We ran r2SCAN+D3(BJ) on W2SSe2Te (space group P3m1) (P3m1 order with 9% unlike pairs) and found that its cell parameter a is 3.319 angstrom, its unit-cell edge length c is 13.16 angstrom, its ρ_calc is 9.069 g/cm^3 and its mean NN distance is 2.526 angstrom. When lead zirconate titanate 50/50 (Pb₂ZrTiO₆) (space group No. 38) (at a pressure of 15 GPa) is calculated with GGA-PBEsol, the cell parameter a is 3.912 angstrom, the length of lattice vector b is 7.825 angstrom, the unit-cell edge length c is 7.997 angstrom, the ρ_calc is 8.811 g/cm^3, the mean NN distance is 2.028 angstrom and the smallest first-neighbour distance of zirconium is 1.957 angstrom. We ran GGA-PBEsol on MgZnPI (space group No. 156) (+1.6% isotropic strain within the (0001) plane) and found that its cell parameter a is 4.343 angstrom, its unit-cell edge length c is 6.968 angstrom, its ρ_calc is 3.611 g/cm^3, its mean NN distance is 2.458 angstrom, its smallest first-neighbour distance of zinc is 2.225 angstrom and its longest Zn–neighbour distance in the first coordination sphere is 2.225 angstrom. We ran GGA-PBE on YIn2Ga9N12 (space group P1) (-1.5% biaxial strain in the (010) plane) and found that its cell parameter a is 6.228 angstrom, its length of lattice vector b is 6.710 angstrom, its unit-cell edge length c is 8.411 angstrom, its ρ_calc is 6.071 g/cm^3, its mean NN distance is 1.972 angstrom and its smallest first-neighbour distance of indium is 2.097 angstrom. We ran GGA-PBE on NbZr₂O₆ (space group No. 164) (+0.5% isotropic strain within the (112̄0) plane) and found that its cell parameter a is 3.601 angstrom, its unit-cell edge length c is 8.842 angstrom, its ρ_calc is 6.241 g/cm^3, its mean NN distance is 2.184 angstrom, its smallest first-neighbour distance of zirconium is 2.204 angstrom and its longest Zr–neighbour distance in the first coordination sphere is 2.242 angstrom. We ran GGA-PBE on L12 Fe₃Pt (space group No. 221) and found that its cell parameter a is 3.732 angstrom, its ρ_calc is 11.58 g/cm^3, its mean NN distance is 2.639 angstrom, its smallest first-neighbour distance of iron is 2.639 angstrom and its longest Fe–neighbour distance in the first coordination sphere is 2.639 angstrom. In the lab, Fe3Pt (Pm-3m) shows a = 3.87 Å (diffraction). When Zr₂TiNiSi₄ (space group No. 6) (-4.5% isotropic strain within the (100) plane) is calculated with GGA-PBE, the cell parameter a is 5.422 angstrom, the length of lattice vector b is 3.587 angstrom, the unit-cell edge length c is 6.167 angstrom, the ρ_calc is 5.576 g/cm^3, the mean NN distance is 2.480 angstrom and the smallest first-neighbour distance of nickel is 2.386 angstrom. We ran LDA on dilithium cuprate (Li₂CuO₂) (space group No. 15) ([100] axis strained uniaxially by -1.5%) and found that its cell parameter a is 4.637 angstrom, its length of lattice vector b is 9.020 angstrom, its unit-cell edge length c is 4.659 angstrom, its ρ_calc is 3.807 g/cm^3, its mean NN distance is 1.861 angstrom and its smallest first-neighbour distance of copper is 1.814 angstrom. Experiment gives unstrained Li2CuO2 (Immm) a density of 3.68 g/cm³ (single crystal, X-ray diffraction). We ran PBE+U on Ca₈VGe₂O₁₄ (space group No. 5) and found that its cell parameter a is 18.38 angstrom, its length of lattice vector b is 5.532 angstrom, its unit-cell edge length c is 7.049 angstrom and its lattice angle β of the conventional cell is 110.4 deg. When PdTa₂S₂Se₄ (space group No. 12) (+1% isotropic strain within the (010) plane) is calculated with PBE+D3(BJ), the cell parameter a is 12.18 angstrom, the length of lattice vector b is 3.307 angstrom, the unit-cell edge length c is 10.50 angstrom, the ρ_calc is 7.489 g/cm^3, the mean NN distance is 2.473 angstrom and the smallest first-neighbour distance of tantalum is 2.478 angstrom. When BaMnSb₂ (space group No. 139) (at a pressure of 1 GPa) is calculated with GGA-PBEsol, the cell parameter a is 4.354 angstrom, the unit-cell edge length c is 23.82 angstrom, the ρ_calc is 6.411 g/cm^3, the mean NN distance is 2.982 angstrom, the smallest first-neighbour distance of antimony is 2.676 angstrom and the longest Sb–neighbour distance in the first coordination sphere is 3.079 angstrom. As measured, BaMnSb2 (I4/mmm) at ambient pressure has a = 4.53, c = 24.34 Å (diffraction). We ran GGA-PBE on monoclinic zinc tungsten oxide ([010] axis strained uniaxially by +1%) and found that its cell parameter a is 4.727 angstrom, its length of lattice vector b is 5.877 angstrom, its unit-cell edge length c is 4.964 angstrom, its ρ_calc is 7.544 g/cm^3, its mean NN distance is 1.893 angstrom and its smallest first-neighbour distance of zinc is 2.070 angstrom. In experiments on ZnWO4 (P2/c), a = 4.689 Å (single crystal, 293 K, single-crystal X-ray diffraction, on the paper's own axes). In experiments on unstrained ZnWO4 (sanmartinite (wolframite type), P2/c), the density is 7.872 g/cm³ (298 K, X-ray density, X-ray diffraction). We ran GGA-PBEsol on KLaTi₂O₆ (space group No. 38) ([100] axis strained uniaxially by +3%) and found that its cell parameter a is 8.039 angstrom, its length of lattice vector b is 5.450 angstrom, its unit-cell edge length c is 5.450 angstrom, its ρ_calc is 5.143 g/cm^3, its mean NN distance is 2.105 angstrom and its smallest first-neighbour distance of titanium is 1.940 angstrom. When Cu₂CdSnO₄ (space group No. 164) (at a pressure of 20 GPa) is calculated with GGA-PBEsol, the cell parameter a is 3.138 angstrom, the unit-cell edge length c is 11.56 angstrom, the ρ_calc is 7.109 g/cm^3, the mean NN distance is 1.843 angstrom, the smallest first-neighbour distance of copper is 1.713 angstrom and the longest Cu–neighbour distance in the first coordination sphere is 1.812 angstrom. When Ba₂Pr₂Co₄O₁₁ (space group No. 139) is calculated with PBE+U, the cell parameter a is 5.633 angstrom and the unit-cell edge length c is 15.36 angstrom. When anatase TiO2 (space group I41/amd) (-0.5% uniaxial strain along [110]) is calculated with GGA-PBE, the cell parameter a is 3.797 angstrom, the unit-cell edge length c is 9.736 angstrom, the ρ_calc is 3.780 g/cm^3, the mean NN distance is 1.946 angstrom, the smallest first-neighbour distance of oxygen is 1.946 angstrom and the longest O–neighbour distance in the first coordination sphere is 2.007 angstrom. Experiment gives unstrained TiO2 (anatase, I41/amd) a = 3.784, c = 9.515 Å and a density of 3.9 g/cm³ (theoretical density). We ran GGA-PBEsol on O3-NaScO₂ (+3% isotropic strain within the (0001) plane) and found that its cell parameter a is 3.245 angstrom, its unit-cell edge length c is 16.00 angstrom, its ρ_calc is 3.412 g/cm^3, its mean NN distance is 2.234 angstrom, its smallest first-neighbour distance of oxygen is 2.158 angstrom and its longest O–neighbour distance in the first coordination sphere is 2.158 angstrom. Experiment gives unstrained NaScO2 (R-3m) a = 3.166, c = 16.27 Å (diffraction). When TiVS4 (space group P-3m1) (-0.8% biaxial strain in the (0001) plane) is calculated with PBE+D3(BJ), the cell parameter a is 3.233 angstrom, the unit-cell edge length c is 11.12 angstrom, the ρ_calc is 3.746 g/cm^3, the mean NN distance is 2.368 angstrom, the smallest first-neighbour distance of titanium is 2.383 angstrom and the longest Ti–neighbour distance in the first coordination sphere is 2.383 angstrom. When CsHgBr₃ (space group No. 221) (at a pressure of 0.5 GPa) is calculated with GGA-PBE, the cell parameter a is 5.644 angstrom, the ρ_calc is 5.295 g/cm^3, the mean NN distance is 3.056 angstrom and the average Hg-site bond length (6 nearest neighbors) is 2.822 angstrom. As measured, CsHgBr3 (perovskite, Pm-3m) at ambient pressure has a = 5.77 Å. We ran GGA-PBEsol on ScInN₂ (space group No. 12) and found that its cell parameter a is 16.73 angstrom, its length of lattice vector b is 3.231 angstrom, its unit-cell edge length c is 5.590 angstrom, its ρ_calc is 6.540 g/cm^3, its mean NN distance is 2.261 angstrom and its lattice angle β of the conventional cell is 108.7 deg. We ran r²SCAN on A15 Mo₃Ir and found that its cell parameter a is 4.974 angstrom, its ρ_calc is 12.96 g/cm^3, its mean NN distance is 2.560 angstrom, its smallest first-neighbour distance of iridium is 2.781 angstrom and its longest Ir–neighbour distance in the first coordination sphere is 2.781 angstrom. Experiment gives it a = 4.968 Å (A15). When Sr₂HfZrO₆ (space group No. 124) (+1.5% isotropic strain within the (001) plane) is calculated with GGA-PBE, the cell parameter a is 5.886 angstrom, the unit-cell edge length c is 8.311 angstrom, the ρ_calc is 6.239 g/cm^3, the mean NN distance is 2.209 angstrom, the smallest first-neighbour distance of zirconium is 2.078 angstrom and the longest Zr–neighbour distance in the first coordination sphere is 2.132 angstrom. When NaAgCl₂ (space group No. 164) (-0.75% isotropic strain within the (0001) plane) is calculated with GGA-PBEsol, the cell parameter a is 3.905 angstrom, the unit-cell edge length c is 18.98 angstrom, the ρ_calc is 4.010 g/cm^3, the mean NN distance is 2.749 angstrom, the smallest first-neighbour distance of chlorine is 2.724 angstrom and the longest Cl–neighbour distance in the first coordination sphere is 2.785 angstrom. We ran GGA-PBE on In₂AlP₃ (space group No. 156) (+2% isotropic strain within the (112̄0) plane) and found that its cell parameter a is 4.153 angstrom, its unit-cell edge length c is 10.27 angstrom, its ρ_calc is 3.846 g/cm^3, its mean NN distance is 2.492 angstrom, its smallest first-neighbour distance of indium is 2.557 angstrom and its longest In–neighbour distance in the first coordination sphere is 2.625 angstrom. When LaRhGe₃ (space group No. 107) (+2.4% isotropic strain within the (110) plane) is calculated with r²SCAN, the cell parameter a is 4.452 angstrom, the unit-cell edge length c is 10.32 angstrom, the ρ_calc is 7.470 g/cm^3, the mean NN distance is 2.596 angstrom, the smallest first-neighbour distance of germanium is 2.442 angstrom and the longest Ge–neighbour distance in the first coordination sphere is 2.782 angstrom. As measured, unstrained LaRhGe3 (I4mm) has a = 4.423 Å (single crystal, 300 K, single-crystal X-ray diffraction). When Ti₃C₂F (space group No. 115) is calculated with GGA-PBE, the cell parameter a is 2.931 angstrom, the unit-cell edge length c is 8.171 angstrom, the ρ_calc is 4.414 g/cm^3 and the mean NN distance is 2.195 angstrom. We ran GGA-PBE on HgAlInS2Se2 (space group C2) and found that its cell parameter a is 8.043 angstrom, its length of lattice vector b is 11.30 angstrom, its unit-cell edge length c is 5.713 angstrom, its ρ_calc is 5.011 g/cm^3, its mean NN distance is 2.408 angstrom and its lattice angle β of the conventional cell is 133.9 deg. We ran PBE+D3(BJ) on ScTaBi₂Cl₂ (space group No. 10) and found that its cell parameter a is 6.454 angstrom, its length of lattice vector b is 3.207 angstrom, its unit-cell edge length c is 6.990 angstrom, its ρ_calc is 8.206 g/cm^3, its mean NN distance is 2.661 angstrom and its lattice angle β of the conventional cell is 90.75 deg. We ran GGA-PBEsol on LaMn₂Si₂ (space group No. 139) (-1.5% isotropic strain within the (001) plane) and found that its cell parameter a is 3.907 angstrom, its unit-cell edge length c is 10.68 angstrom, its ρ_calc is 6.212 g/cm^3, its mean NN distance is 2.493 angstrom, its smallest first-neighbour distance of lanthanum is 3.084 angstrom and its longest La–neighbour distance in the first coordination sphere is 3.309 angstrom. Experiment gives unstrained LaMn2Si2 (I4/mmm) a = 4.108, c = 10.685 Å (diffraction). We ran GGA-PBE on CuPt-ordered InAlP₂ and found that its cell parameter a is 4.049 angstrom, its unit-cell edge length c is 19.88 angstrom, its ρ_calc is 3.597 g/cm^3 and its mean NN distance is 2.428 angstrom. We ran GGA-PBE on HfTiN2 (space group P4/mmm) and found that its cell parameter a is 3.125 angstrom, its unit-cell edge length c is 4.409 angstrom, its ρ_calc is 9.812 g/cm^3 and its mean NN distance is 2.204 angstrom. We ran LDA on trigonal Te (space group P3121) and found that its cell parameter a is 4.255 angstrom, its unit-cell edge length c is 5.917 angstrom, its ρ_calc is 6.853 g/cm^3 and its mean NN distance is 2.893 angstrom. As measured, it has a = 4.457, c = 5.927 Å (trigonal (A8)) and a density of 6.24 g/cm³ (hexagonal-rhombohedral, metallic).